Calculated properties

TaW4Al6 [Amm2]
functional: r2SCAN
N(E) within ~0.4 eV of EF: 0.479 states/eV per atom

intermetallic MnGa4 [R-3m, rhombohedral]
functional: vdW-DF-C09
N(E) within ~0.4 eV of EF: 0.413 states/eV per atom
maximum site-projected spin moment: 1.012 μ_B
lab value: MnGa4 (cubic PtHg4 type, Im-3m): ordered moment = 0.8 μB (for Mn, 1.5 K, neutron powder diffraction)

AuSn4 [I41/a], (110) surface, 4.4 Å film
functional: r2SCAN
computed electronic band gap: 0.0 eV

intermetallic Y2Au3AgGa4 [P-4m2, tetragonal], neutral Au_Y, 30-atom simulation cell, with respect to the elemental phases
functional: PBEsol
energy of formation: 3.4 eV

ZrTeS4, sheet
functional: r2SCAN
a-axis lattice constant: 3.744 Å
cell length b: 6.589 Å
z_max − z_min of the atomic positions: 2.943 Å

In3Ga2Te5 (indium gallium telluride) [I4/mmm, tetragonal], (110) slab, 6.1-Å-thick slab
functional: r²SCAN+SOC
work function Φ: 4.5 eV

TiSiSb (100) surface [P4/nmm, tetragonal], 10.8-Å-thick slab
functional: HSE06
work function Φ: 4.3 eV

intermetallic CoNi3Cu2 [Pmn2_1, orthorhombic]
functional: r2SCAN
E_form: 0.1 eV atom⁻¹

Zr3Cr2N5 (zirconium chromium nitride) [C2/m, monoclinic], (100) slab, 13.1-Å-thick slab
functional: HSE06
remark: doubtful: it includes the strain energy of another functional's geometry
surface energy: 1.7 J/m2

intermetallic Mg2Pd2Ga3 (001) surface [C2/m, monoclinic], 6.2-Å-thick slab
functional: r2SCAN
mean nearest-neighbor separation: 2.591 Å
height difference between the highest and lowest nuclei in the film: 5.268 Å
shortest interatomic distance: 2.546 Å

intermetallic Hf4Ag3PdCu4 [I4mm, tetragonal]
functional: HSE06
E_form: -0.2 eV atom⁻¹

Ca5ZnIn4 [P4/mmm]
functional: BEEF-vdW
N(E) within ~0.2 eV of EF: 0.492 states/eV per atom

intermetallic CaLaRh2 [P4/mmm, tetragonal], neutral V_La, 32 atoms per supercell
functional: r²SCAN+SOC
N(E) within ~0.4 eV of EF: 0.502 states/eV per atom

CdZn3Se2Te2 [Cm, monoclinic]
functional: r²SCAN+D3(BJ)
electron effective mass: 0.13 m_e

NiAl (nickel monoaluminide) [P-3m1, trigonal], Ga_Al (next to 9 Al and 3 Ni), 1/27 substitution
functional: TM
remark: doubtful: it includes the strain energy of another functional's geometry
substitution energy E_sub: -0.1 eV

intermetallic AgAl6 (11-20) surface [R-3m, rhombohedral], 4.3-Å-thick slab
functional: PBEsol
surface energy: 1.1 J/m2

Sn2Ge2Si9C [Cm, monoclinic]
functional: r2SCAN
bulk modulus B0: 85 GPa

Mg3NiIn3Ge2 (magnesium nickel indium germanide) [P31m, trigonal]
functional: GAM
N(E) within ~0.4 eV of EF: 0.387 states/eV per atom

Lu2O2Se (lutetium oxyselenide) [P6_3/mmc, hexagonal], neutral O_i, 30 atoms per supercell
functional: r2SCAN
maximum change in position of a host atom: 0.478 Å

Mg7Sb [Fm-3m], Li substituting for Mg (next to 12 Mg), 1 in 28
functional: PBEsol
substitution energy E_sub: 0.1 eV

Y3MnAl3Ge2 (yttrium manganese aluminum germanide) [P-62m, hexagonal]
functional: PBEsol
bulk modulus B0: 94 GPa

Mg3SnSe4 [I-42m]
functional: r2SCAN
E_form: -1.1 eV atom⁻¹

intermetallic Hf3Rh2NiGa3 (10-10) surface [P-62m, hexagonal], 12.3-Å-thick slab
functional: HSE06
N(E) within ~0.2 eV of EF: 0.388 states/eV per atom

intermetallic Ti2Pd2InGa [P-6m2, hexagonal], neutral V_In, 36-atom simulation cell, with respect to the elemental phases
functional: PET-OMat-S (machine-learned potential)
energy of formation: 1.2 eV

Hf4V4Si3Ge [Amm2, orthorhombic]
functional: r2SCAN
N(E) within ~0.4 eV of EF: 0.522 states/eV per atom
HfVGe–HfVSi mixing energy (I4/mmm endmembers as reference): -0.763 meV atom⁻¹

Au2InSbO4 [P2/m]
functional: r2SCAN
AuInO2–AuSbO2 mixing energy (R-3m endmembers as reference): -17.50 meV atom⁻¹

half-Heusler HfRhAs
functional: PBEsol
computed largest eigenvalue gap in the neighborhood of the Fermi level: 0.453 eV
computed gap between the highest occupied and lowest unoccupied levels: 0.453 eV

intermetallic MgAuIn [F-43m, cubic], Ag_In, 1/16 substitution
functional: optB88-vdW
N(E) within ~0.4 eV of EF: 0.420 states/eV per atom

intermetallic ScTiCu4Al2 [Fddd, orthorhombic]
functional: MS-PBEl
N(E) within ~0.4 eV of EF: 0.318 states/eV per atom

intermetallic Mg2Zr4In9Pb [Cm, monoclinic], intermediate pair configuration
functional: r²SCAN+SOC
N(E) within ~0.4 eV of EF: 0.460 states/eV per atom

Hf4Sb2AsP [P-3m1, trigonal], neutral As_P, 32-atom simulation cell, with respect to the elemental phases
functional: PBEsol
energy of formation: 0.8 eV

VW4CN4 [P3m1], neutral W vacancy (site 4 of 4), 40-atom cell, from the pure elements
functional: PBEsol
energy of formation: -0.7 eV